Calculated properties

HSE06 hybrid DFT gives C13H12ClN3O4 (No. 15) a calculated min. direct gap of 2.51 eV and a calculated Eg^SOC of 2.50 eV.
r2SCAN meta-GGA predicts that Bi4Mg(P2O7)4 (No. 1) has a calculated min. direct gap of 0.50 eV and a calculated Eg^SOC of 0.47 eV.
HSE06 hybrid DFT predicts that Ba2PbWO6 (No. 12) has a calculated min. direct gap of 2.99 eV, a calculated Eg^SOC of 2.62 eV and a calculated smallest direct gap including spin–orbit coupling (SOC) of 2.71 eV.
HSE06 hybrid DFT predicts that CrFe2CoP2 (No. 26) has a calculated min. direct gap of 0.46 eV.
HSE06 hybrid DFT predicts that Ca2Bi10O17 (No. 1) has a calculated min. direct gap of 3.51 eV, a calculated Eg^SOC of 3.26 eV and a calculated smallest direct gap including spin–orbit coupling (SOC) of 3.29 eV.
HSE06 hybrid DFT predicts that AgHg2NpO6 (No. 2) has a calculated min. direct gap of 1.79 eV, a calculated Eg^SOC of 1.50 eV and a calculated smallest direct gap including spin–orbit coupling (SOC) of 1.52 eV.
r2SCAN meta-GGA gives Sm(IO3)3 (P21/c) (remark: 4f levels left out) a calculated min. direct gap of 4.11 eV, a calculated Eg^SOC of 4.02 eV and a calculated smallest direct gap including spin–orbit coupling (SOC) of 4.07 eV.
HSE06 hybrid DFT predicts that K2MnU2S6 (No. 12) has a calculated min. direct gap of 2.13 eV.
HSE06 hybrid DFT gives Li6VO5Cl (No. 216) a calculated min. direct gap of 5.04 eV and a calculated Eg^SOC of 5.01 eV.
HSE06 hybrid DFT predicts that K6IBr5 (No. 12) has a calculated min. direct gap of 5.34 eV, a calculated Eg^SOC of 5.09 eV and a calculated smallest direct gap including spin–orbit coupling (SOC) of 5.09 eV.
HSE06 hybrid DFT gives Ba3Cu2Sc2O5S2 (I4/mmm) a calculated min. direct gap of 2.97 eV and a calculated Eg^SOC of 2.95 eV. In experiments on it, the band gap is 3.24 eV (powder, diffuse reflectance).
HSE06 hybrid DFT gives RbGe2Br5 (No. 63) a calculated min. direct gap of 2.22 eV and a calculated Eg^SOC of 2.15 eV.
HSE06 hybrid DFT gives Ba6PtAs2N (No. 14) a calculated min. direct gap of 0.06 eV.
GW (G₀W₀@r²SCAN) gives pyrochlore-type scandium pyrosilicate a calculated min. direct gap of 6.83 eV, a spectral weight of the quasiparticle peak at the VBM of 0.79 and a Z_CBM of 0.79.
HSE06 hybrid DFT predicts that RbO2H2F (No. 113) has a calculated min. direct gap of 6.66 eV and a calculated Eg^SOC of 6.62 eV.
HSE06 hybrid DFT gives CaGeIrO5 (No. 15) a calculated min. direct gap of 1.57 eV.
HSE06 hybrid DFT predicts that CsY(SO4)2 (No. 147) has a calculated min. direct gap of 7.64 eV and a calculated Eg^SOC of 7.60 eV.
HSE06 hybrid DFT gives Zn2V3O8 (No. 186) a calculated min. direct gap of 2.41 eV.
HSE06 hybrid DFT predicts that MgFeSnO4 (No. 74) has a calculated min. direct gap of 1.51 eV and a calculated Eg^SOC of 1.51 eV.
r²SCAN+rVV10 gives YZnInTe3 (No. 63) a calculated min. direct gap of 1.28 eV and a calculated Eg^SOC of 1.06 eV.
r²SCAN+rVV10 gives K2HgHCl5 (No. 36) a calculated min. direct gap of 3.32 eV and a calculated Eg^SOC of 3.12 eV.
HSE06 hybrid DFT predicts that Tl2VTe3O12 (R-3m) has a calculated min. direct gap of 2.63 eV and a calculated Eg^SOC of 2.51 eV.
HSE06 hybrid DFT gives sodium bismuth disulfide (NaBiS2) (No. 166) a calculated min. direct gap of 2.25 eV, a calculated Eg^SOC of 1.49 eV and a calculated smallest direct gap including spin–orbit coupling (SOC) of 1.61 eV. As measured, NaBiS2 (alloy, Fm-3m) has a band gap of 1.4 eV (nanostructure, optical absorption).
r²SCAN+U predicts that CaCo3Si4O12 (No. 1) has a calculated min. direct gap of 2.95 eV.
HSE06 hybrid DFT gives Cs2ZrSe3 (No. 63) a calculated min. direct gap of 2.14 eV and a calculated Eg^SOC of 2.12 eV.
HSE06 hybrid DFT predicts that half-Heusler YPdSb (No. 216) has a calculated min. direct gap of 1.32 eV, a calculated Eg^SOC of 0.33 eV and a calculated smallest direct gap including spin–orbit coupling (SOC) of 1.12 eV.
HSE06 hybrid DFT predicts that Au2GeTe2 (P21/c) has a calculated min. direct gap of 0.78 eV, a calculated Eg^SOC of 0.66 eV and a calculated smallest direct gap including spin–orbit coupling (SOC) of 0.72 eV.
HSE06 hybrid DFT gives C12H12CoN8 (No. 14) a calculated min. direct gap of 3.52 eV.
HSE06 hybrid DFT predicts that RbPaTiO5 (C2/c) has a calculated min. direct gap of 5.14 eV, a calculated Eg^SOC of 4.86 eV and a calculated smallest direct gap including spin–orbit coupling (SOC) of 4.86 eV.
HSE06 hybrid DFT predicts that K2BaPa2O7 (No. 139) has a calculated min. direct gap of 5.03 eV, a calculated Eg^SOC of 4.56 eV and a calculated smallest direct gap including spin–orbit coupling (SOC) of 4.56 eV.
HSE06 hybrid DFT gives cubic caesium germanium bromide (No. 221) a calculated min. direct gap of 0.86 eV, a calculated Eg^SOC of 0.69 eV and a calculated smallest direct gap including spin–orbit coupling (SOC) of 0.69 eV.
HSE06 hybrid DFT predicts that CsCaAsO4 (P21/m) has a calculated min. direct gap of 5.77 eV and a calculated Eg^SOC of 5.77 eV.